First-principles data

Co4C2AsCl (space group P-6m2, #187) was studied in SevenNet-0 (machine-learned potential) (remark: doubtful: it relaxed to a cell whose proportions differ from the given one's by over 8%), where its energy of formation equals 0.14 eV/atom. Within PET-OMat-S (machine-learned potential), BaCuP (space group P6_3/mmc, #194) is found to have an energy of formation of -0.74 eV/atom. WVP2I2 (space group P-6m2, #187) was studied in rev-vdW-DF2, where its energy of formation equals 0.16 eV/atom. CdMgTe2 (space group R3m, #160) was studied in PBEsol, where its energy of formation equals -0.60 eV/atom. Pb3ZrTi2Se9 (space group P-3m1, #164) was studied in MACE-MPA-0 (machine-learned potential), where its energy of formation equals -0.69 eV/atom. Ti2Pt3Se10 (space group P-3m1) was studied in PET-MAD-S 1.6 (machine-learned potential) (remark: doubtful: it includes the strain energy of another functional's geometry), where its energy of formation equals -0.76 eV/atom. Measurements on VSi2 (P6222) find a formation enthalpy of -122 kJ/mol (298 K, Knudsen effusion mass spectrometry). C40 VSi2 (space group P6_222, #180) was studied in optB86b-vdW (remark: doubtful: it includes the strain energy of another functional's geometry), where its energy of formation equals -0.47 eV/atom. Experiment gives In2S3 (I41/amd) a formation enthalpy of -360 kJ/mol (298 K, thermochemical tables). In2S3 (space group R-3m, #166) was studied in PBE+rVV10L (remark: doubtful: it includes the strain energy of another functional's geometry), where its energy of formation equals -0.58 eV/atom.